Calculated properties

DFT (r2SCAN) gives Y₅As₃ in P6₃/mcm (remark: the magnetic order is undecided) a largest local moment of 0.20 Bohr magnetons, a spontaneous magnetization of 0.00 T, an unsigned degree of spin polarisation at EF of 0.00 % and an energy of the lowest non-ferromagnetic order relative to the ferromagnetic state of -1 meV per magnetic atom.
DFT (r2SCAN) gives Fe₃Ag₃Au₂ in P4/mmm (remark: the magnetic order is undecided) a largest local moment of 3.10 Bohr magnetons, a spontaneous magnetization of 0.00 T, an unsigned degree of spin polarisation at EF of 0.00 % and an energy of the lowest non-ferromagnetic order relative to the ferromagnetic state of -3 meV per magnetic atom.
DFT (r2SCAN) gives CeCmO4 in R-3m (remark: the magnetic order is undecided) a largest local moment of 5.87 Bohr magnetons, a spontaneous magnetization of 0.88 T and an energy of the lowest non-ferromagnetic order relative to the ferromagnetic state of 3 meV per magnetic atom.
r2SCAN+U gives orthorhombic perovskite CuSeO₃ a largest local moment of 0.70 Bohr magnetons, a spontaneous magnetization of 0.20 T and an energy of the lowest non-ferromagnetic order relative to the ferromagnetic state of 3 meV per magnetic atom. As measured, it has a saturation moment per atom of 0.16 μB (powder, SQUID magnetometry in 1 T). As measured, CuSeO3 (monoclinic, P21/c) has an ordered moment of 0.46 μB (for Cu, 1.5 K, neutron diffraction).
DFT (r2SCAN) predicts that Cs2HgPdF6 in Fm-3m has a largest local moment of 1.34 Bohr magnetons, a spontaneous magnetization of 0.00 T and an energy of the lowest non-ferromagnetic order relative to the ferromagnetic state of -56 meV per magnetic atom.
DFT (r2SCAN) gives PbMo6S8 in R-3 (remark: the magnetic order is undecided) a largest local moment of 0.12 Bohr magnetons, a spontaneous magnetization of 0.06 T, an unsigned degree of spin polarisation at EF of 11 % and an energy of the lowest non-ferromagnetic order relative to the ferromagnetic state of 1 meV per magnetic atom.
r2SCAN+rVV10 gives CeB in Cmcm a largest local moment of 0.84 Bohr magnetons, a spontaneous magnetization of 0.00 T, an unsigned degree of spin polarisation at EF of 0.00 % and an energy of the lowest non-ferromagnetic order relative to the ferromagnetic state of -13.7 meV per magnetic atom.
r2SCAN+U predicts that CuPd₃O₄ in Pmna has a largest local moment of 0.64 Bohr magnetons, a spontaneous magnetization of 0.00 T and an energy of the lowest non-ferromagnetic order relative to the ferromagnetic state of -32 meV per magnetic atom.
r2SCAN+U predicts that Rb₂NpO₄ in I4/mmm has a largest local moment of 0.96 Bohr magnetons, a spontaneous magnetization of 0.00 T and an energy of the lowest non-ferromagnetic order relative to the ferromagnetic state of -14 meV per magnetic atom.
r2SCAN+U predicts that Cu6SnO8 in Fm-3m has a largest local moment of 0.62 Bohr magnetons, a spontaneous magnetization of 0.00 T and an energy of the lowest non-ferromagnetic order relative to the ferromagnetic state of -48 meV per magnetic atom.
DFT (r2SCAN) predicts that Y₈Pt₈O₂₇ in P4̄m2 has a largest local moment of 0.03 Bohr magnetons, a spontaneous magnetization of 0.02 T and an unsigned degree of spin polarisation at EF of 26 %.
r2SCAN+U predicts that NpWO₆ in I4/m has a largest local moment of 1.00 Bohr magnetons, a spontaneous magnetization of 0.00 T and an energy of the lowest non-ferromagnetic order relative to the ferromagnetic state of -4 meV per magnetic atom.
DFT (r2SCAN) predicts that ZrTiTe3 in R-3 (remark: the magnetic order is undecided) has a largest local moment of 1.04 Bohr magnetons, a spontaneous magnetization of 0.00 T and an unsigned degree of spin polarisation at EF of 0.00 %.
DFT (r2SCAN) predicts that RaTcO3 in P63/mmc has a largest local moment of 1.43 Bohr magnetons, a spontaneous magnetization of 0.00 T and an energy of the lowest non-ferromagnetic order relative to the ferromagnetic state of -272 meV per magnetic atom.
DFT (r2SCAN) predicts that Co₅Ga₈ in P4/mmm has a largest local moment of 1.00 Bohr magnetons, a spontaneous magnetization of 0.00 T, an unsigned degree of spin polarisation at EF of 0.00 % and an energy of the lowest non-ferromagnetic order relative to the ferromagnetic state of -27 meV per magnetic atom.
DFT (r2SCAN) gives Zr₃Ti₂AlSi₂N in Cmcm (remark: the magnetic order is undecided) a largest local moment of 0.41 Bohr magnetons, a spontaneous magnetization of 0.08 T, an unsigned degree of spin polarisation at EF of 11 % and an energy of the lowest non-ferromagnetic order relative to the ferromagnetic state of 0.4 meV per magnetic atom.